DFT results

Compound & Symmetry & System & Method & Result & measured \\
\hline
Al₃PAs₂ & Cm & Cd-for-Al substitution (Cd_Al) (site 2 of 6), site fraction 1/18 & r2SCAN meta-GGA & lattice parameter along the a axis 17.37 Å; length of lattice vector b 3.977 Å; c-axis length 7.950 Å; average bond length at the dopant site (4 nearest neighbors) 2.575 Å; volumetric strain based on volume per atom 1.150 % & - \\
stishovite (SiO₂) & P4₂/mnm & - & GGA-PBEsol & lattice parameter along the a axis 4.210 Å; c-axis length 2.693 Å; density 4.181 g/cm^3; mean nearest-neighbor separation 1.774 Å; minimum distance between any two atoms 1.774 Å & a = 4.18 Å (stishovite, 296 K, X-ray diffraction), density = 4.28 g/cm³ (stishovite, 298 K, crystallographic) \\
SiC2N4 & Pn-3m & B substituting for C, 1 in 8 & GGA-PBE & lattice parameter along the a axis 6.674 Å; average bond length at the dopant site (2 nearest neighbors) 1.309 Å; volumetric strain based on volume per atom -0.747 % & - \\
TlCu₂Te₂ & I4/mmm & - & GGA-PBEsol & lattice parameter along the a axis 3.915 Å; c-axis length 15.33 Å & c = 15.21 Å (single crystal, single-crystal X-ray diffraction) \\